DFT results

At the DFT (PBEsol) level, ZrLuY (P3m1) shows an atomic volume of 26.3 Å^3/atom.
According to hybrid DFT (HSE06), Ti3Cu2 (I4/mmm) (at 4 GPa) has an atomic volume of 14.5 Å^3/atom.
At the MACE-MPA-0 (machine-learned potential) level, Pd4Cr (I4/m) (remark: not the ground state) shows an atomic volume of 15.2 Å^3/atom.
At the DFT (r2SCAN) level, PbSnAg2Br6 (Cm) shows an atomic volume of 36.9 Å^3/atom.
According to DFT (LDA), Bi2CuAgS2Te2 (C2) has an atomic volume of 27.9 Å^3/atom.
According to HISS+SOC, CuPtW (P4/nmm) has an atomic volume of 14.1 Å^3/atom.
At the PET-MAD-S 1.6 (machine-learned potential) level, SiGe (R-3m) shows an atomic volume of 21.4 Å^3/atom.
In the lab, CuSe2O5 (C2/c) shows a volume of 13.97 Å³/atom (292 K, diffraction). According to rVV10, CuSe2O5 (C2/c) (remark: not the ground state) has an atomic volume of 14.1 Å^3/atom.
At the BEEF-vdW level, Nb4SiC2P (P-6m2) shows an atomic volume of 13.8 Å^3/atom.
According to DFT (r2SCAN), PbThK2SeS3 (Pm) has an atomic volume of 29.5 Å^3/atom.
As measured, SiS2 (Ibam) has a volume of 24.96 Å³/atom (diffraction). At the rev-vdW-DF2 level, orthorhombic SiS2 (Ibam) shows an atomic volume of 24.3 Å^3/atom.
According to SevenNet-l3i5 (machine-learned potential), SnHgCl6 (R-3) has an atomic volume of 26.5 Å^3/atom.
At the PET-MAD-S 1.6+D3(BJ) (machine-learned potential) level, HfBa6O8 (Fm-3m) shows an atomic volume of 20.5 Å^3/atom.
At the r2SCAN+D3(BJ) level, Zn2SiGeSe6 (R3) shows an atomic volume of 21.8 Å^3/atom.
At the r2SCAN+D3(BJ) level, InSb3STe3Se2 (Cm) shows an atomic volume of 29.7 Å^3/atom.
At the BLYP level, AuRb2I (R-3m) shows an atomic volume of 52.7 Å^3/atom.